Computed values

With r²SCAN, we obtain for Be₄Na₄AsP₃ [I4mm] a static dielectric constant of 12.1.

Calculations on ordered HgS₀.₄Te₀.₆ [I4̄m2] with GGA-PBEsol yield a VRH shear modulus G of 13.54 GPa, a Young's modulus (Voigt–Reuss–Hill average) of 37.11 GPa, a C11 of 74.18 GPa, a C12 of 30.57 GPa, a C13 of 42.25 GPa and a C33 of 54.31 GPa.

With WC, we obtain for TiFe2Al [Fm-3m] a formation enthalpy of -0.50 eV per atom.

With HSE, we obtain for Al₂AuNi [P3m1] a calculated bandgap of 0.00 eV.

With SCAN, we obtain for TaAg2In [F-43m] a formation enthalpy of 0.45 eV per atom.

With HSE, we obtain for Co₂RuFeZr₂Sc₂ [I4mm] (+2.4% biaxial strain in the (001) plane) (remark: without LO-TO splitting) an ω_max(Γ) of 316 cm⁻¹.

With GGA-PBEsol, we obtain for NbMnSc₂O₇ [Cm] (remark: without LO-TO splitting) an ω_max(Γ) of 889 cm⁻¹.

With r²SCAN, we obtain for ScNaSeTe [R3m] (remark: doubtful: two programs disagree under PBEsol) a hole effective mass (harmonic mean over directions) of 0.352 m0.

With HSE, we obtain for In3AlP4 [Pmm2] (on the lattice of In3AlAs4) a calculated bandgap of 1.27 eV. In experiments on In3AlP4 (alloy, P63mc), the band gap is 2.05 eV (nanostructure, 300 K, cathodoluminescence).

Calculations on ordered SnS₁.₇₅Se₀.₂₅ [R3m] (at 3 GPa) with MGGAC yield a calculated bandgap of 1.76 eV.

With r²SCAN, we obtain for tetragonal PbTiO3 [P4mm] (+0.75% uniaxial strain along [110]) (remark: doubtful: two programs disagree under PBEsol) a c of 4.285 Å. Experiment gives unstrained PbTiO3 (tetragonal perovskite type, P4mm) a = 3.896, c = 4.136 Å.

Calculations on Zn₂MgSSe₂ [I4̄m2] with GGA-PBEsol yield a lowest q = 0 optical phonon frequency ν_opt (minus sign if imaginary) of 65.09 cm⁻¹, a ⟨ε_∞⟩ of 6.012, a κ_l,avg (300 K) of 11.28 W/mK, a κ_L (⊥ c, 300 K) of 13.07 W/mK, a mean κ_lat of the monoisotopic crystal at room temperature of 11.77 W/mK and a n_avg (long-wavelength limit, mean over directions) of 2.452.

Calculations on AlGaCuZr [Pmmm] with r²SCAN yield an incompressibility of 121 GPa.

With r²SCAN, we obtain for SnGaLiS₄ [I4̄] a lowest q = 0 optical phonon frequency ν_opt (minus sign if imaginary) of 102.1 cm⁻¹, a ⟨ε_∞⟩ of 4.921, a n_avg (long-wavelength limit, mean over directions) of 2.218 and a birefringence (n_e − n_o) of 0.089.

Calculations on ordered Sn₀.₁₂₅Si₀.₈₇₅ [I4̄2m] (-2% biaxial strain in the (001) plane) with rev-vdW-DF2 yield a strain energy E_s of 8.391 meV/atom and an avg. in-plane stress (+ = tension) of -3.109 GPa.

With r²SCAN, we obtain for InAl2GaAs2Sb2 [Pm] (remark: without LO-TO splitting) an ω_max(Γ) of 354 cm⁻¹.

Calculations on TlAgSe₂ [R3̄m] with HSE yield a volume of 23.2 Å3/atom. Measurements on TlAgSe2 (P-31m) find a volume of 28.01 Å³/atom (diffraction).

With optB88-vdW, we obtain for AgPtTi₆ [Pm3̄] a formation enthalpy of -0.33 eV per atom.

With GGA-PBEsol, we obtain for Fe3RuGa12 [Amm2] (remark: doubtful: the gap is so narrow that the bands may be inverted) a hole effective mass (harmonic mean over directions) of 0.643 m0.

With r2SCAN+D3(BJ), we obtain for beta-InSe a volume of 29.7 Å3/atom.

Calculations on Al₂GaScN₄ [P4̄2m] (-3% uniaxial strain along [001]) with HSE yield a calculated bandgap of 4.35 eV.

With HSE12s, we obtain for Mo₂NbC [Cmcm] (on the lattice of NbV2C) a density of states within about 0.2 eV of the Fermi energy of 0.435 states/eV per atom.

With r²SCAN, we obtain for Al₂Ga₃P₂Sb₃ [R3m] (on the lattice of Ga3Al2As2Sb3) a lowest q = 0 optical phonon frequency ν_opt (minus sign if imaginary) of 38.82 cm⁻¹.

With GFN1-xTB (tight binding), we obtain for SnCGeSi₅ [Pmm2] a volume of 20.3 Å3/atom.

Calculations on CdAuNi₂ [P4/mmm] with HSE yield a lowest q = 0 optical phonon frequency ν_opt (minus sign if imaginary) of 74.46 cm⁻¹.

Calculations on Pb₂CdS₃ [Immm] (+0.8% biaxial strain in the (001) plane) with GGA-PBEsol (remark: doubtful) yield a ⟨ε_∞⟩ of 14.36 and a n_avg (long-wavelength limit, mean over directions) of 3.790.

Calculations on AgCuGeS₂Te [Cm] (+1.5% biaxial strain in the (010) plane) with N12 yield a volume of 22.9 Å3/atom.

With SG4, we obtain for In₂GeTe [I4̄2d] (-1.6% biaxial strain in the (001) plane) a strain energy E_s of 3.088 meV/atom and an avg. in-plane stress (+ = tension) of -0.932 GPa.

With BEEF-vdW, we obtain for Co₂Sr₃O₆ [I4/mmm] a magnetic moment per atom of 0.47 μB/atom. As measured, Co2Sr3O6 (R-3c) has a saturation moment per atom of 0.4091 μB (powder, in a saturating field, SQUID magnetometry).

With GGA-PBEsol, we obtain for AlInN2 [Pmc21] a volume of 12.7 Å3/atom.

Calculations on AuMg₅ [P4/mmm] (on the lattice of Mg5Ni) with r²SCAN yield a density of states within about 0.2 eV of the Fermi energy of 0.343 states/eV per atom, an intraband plasma frequency ω_p (isotropic average) of 7.533 eV, a free-carrier plasma energy in the ab plane of 7.650 eV, a Drude ħω_p (c-axis component) of 7.292 eV, a bulk resistivity × MFP, directional mean of 10.36 10⁻¹⁶ Ω m² and a ρ_0λ within the basal plane of 9.941 10⁻¹⁶ Ω m².

With GGA-PBEsol, we obtain for CoZr₂Si₂ [C2/m] (-3% uniaxial strain along [100], other dimensions held) a density of states within about 0.2 eV of the Fermi energy of 0.653 states/eV per atom, a strain energy E_s of 13.01 meV/atom and a uniaxial stress (tension positive) of -9.294 GPa.